First-principles data

RhPtIr2 (P4/mmm) was studied in RPBE, where its average DOS within approximately ±0.2 eV of the Fermi level equals 1.191 states/eV per atom and its ⟨v_F⟩ equals 4.291 10⁵ m/s.
Experimentally, Ir (Fm-3m) has a product of resistivity and mean free path of 3.8 10⁻¹⁶ Ω m² (film, 295 K, by Fuchs' model, Fuchs-Sondheimer fit of resistivity against thickness). Within DFT (r2SCAN), fcc Ir (Fm-3m) (+3% biaxial strain in the (001) plane) is found to have an average DOS within approximately ±0.2 eV of the Fermi level of 0.946 states/eV per atom, a ⟨v_F⟩ of 7.630 10⁵ m/s, a Drude ħω_p (rms average over x, y and z) of 10.42 eV, a ħω_p,ab of 10.55 eV, an unscreened plasma frequency along c of 10.17 eV and an orientationally averaged ρλ figure of merit of 3.805 10⁻¹⁶ Ω m².